At the DFT (r2SCAN) level, Ba3Cr2MnRu3H18 (Cc) shows a B_0 of 54 GPa. According to hybrid DFT (HSE06), CuAu-ordered Ga2SbAs (P-4m2) has a calculated minimum direct band gap of 0.66 eV. Measurements on GaAs0.5Sb0.5 (alloy, F-43m) find a band gap of 0.81 eV. According to DFT (r2SCAN), TaV5C3 (C2/m, monoclinic) has a net spin moment of 0.00 Bohr magnetons per atom. According to r2SCAN+U, V4SiO9 (Pc, monoclinic) has a net spin moment of 0.00 Bohr magnetons per atom. At the r2SCAN+rVV10 level, CaAuSb (P6_3mc, hexagonal) shows a V/N of 24.4 A^3/atom. In experiments on CaAuSb (P63/mmc), the volume is 23.85 Å³/atom (diffraction). At the DFT (r2SCAN) level, Mg2ScTi3S8 (R-3m) shows a G-modulus of 29 GPa and a Young modulus of 78 GPa. According to r2SCANh, Ni2Cr3Te6 (P-31m, trigonal) has a V/N of 22.9 A^3/atom. At the r2SCAN+rVV10 level, Cs12GaGe4NbS18 (Cm, monoclinic) shows a G-modulus of 7 GPa and a Young modulus of 19 GPa. According to a fit to the RPA's screening (on r2SCAN's bands), MgZn2O3 (Immm, orthorhombic) has an inverse screening length of 1.48 Å⁻¹. At the a fit to the RPA's screening (on r2SCAN's bands) level, Rb3Y2(AsO4)3 (C2/c, monoclinic) shows an inverse screening length of 1.32 Å⁻¹. At the r2SCAN+U level, BiV2O5 (P21/c) shows a B_0 of 133 GPa. According to r2SCAN+rVV10, Al2SeF4 (P2/m, monoclinic) has a calculated minimum direct band gap of 1.11 eV. At the r2SCAN+U level, CuO (Pbam, orthorhombic) shows a B_0 of 154 GPa. At the DFT (r2SCAN) level, Cu7O3 (Pmmm) shows a V/N of 11.0 A^3/atom. At the r2SCAN+rVV10 level, MgGaBi(10-10) (P3m1, trigonal) (remark: perhaps lowered by a distortion) shows a surface energy γ of 0.48 J/m². According to DFT (r2SCAN), SrInO2(NO2) (P2_1/m, monoclinic) has a formation energy of -1.60 eV per atom. According to DFT (r2SCAN), BaLaSbO5 (P-1) has a net spin moment of 0.00 Bohr magnetons per atom. According to HSE06+D3, V2MoO7 (P-1, triclinic) has a net spin moment of 0.00 Bohr magnetons per atom. At the DFT (r2SCAN) level, Nb2Fe (Pmmm, orthorhombic) shows a V/N of 15.8 A^3/atom. According to r2SCAN+rVV10, Sn3Bi2 (R-3m, rhombohedral) has a formation energy of 0.03 eV per atom. According to DFT (r2SCAN), ZrMnAu2 (P2_1/m, monoclinic) has a V/N of 18.1 A^3/atom. At the the RPA on formation and cohesion (on r2SCAN's orbitals) level, LiFeP2O7 (P2_1, monoclinic) shows an E_coh (RPA) of 4.97 eV per atom. At the DFT (r2SCAN) level, Sr3LaTa3Nb6Te3O36 (P-3m1, trigonal) shows a net spin moment of 0.00 Bohr magnetons per atom. According to DFT (r2SCAN), Pt2O3 (R-3m) has a ρ of 11.53 g/cm^3, a ΔE vs. competing phases of 193 meV/atom, an energy of cohesion of 4.37 eV per atom and a total DOS at the Fermi energy of 0.35 per eV per atom. According to hybrid DFT (HSE06), ordered CsGe0.5Si0.5 (P23, cubic) has a calculated band gap of 2.02 eV. According to r2SCAN+rVV10, Tl3GaSb4 (P-43m) has a B_0 of 41 GPa. At the r2SCAN+rVV10 level, NiSb2Te5 (P-3m1, trigonal) shows a V/N of 28.6 A^3/atom. According to AFQMC on cohesion (against r2SCAN), MgHgSi2P4 (I-4, tetragonal) has an auxiliary-field quantum Monte Carlo correction to the cohesive energy of 0.09 eV per atom. According to DFT (r2SCAN), CrWN2 (Cmcm, orthorhombic) has a ρ of 10.76 g/cm^3, a ΔE vs. competing phases of 53 meV/atom and an energy of cohesion of 5.88 eV per atom. At the r2SCAN+rVV10 level, YAgTa2Te6 (P-1, triclinic) shows a maximum atomic magnetic moment μ_max of 0.25 Bohr magnetons. At the DFT (r2SCAN) level, Cu5Si2S (P-1) shows a formation energy of -0.15 eV per atom. At the r2SCAN+rVV10 level, LaBi2ScO6 (P2_1, monoclinic) shows a formation energy of -2.56 eV per atom.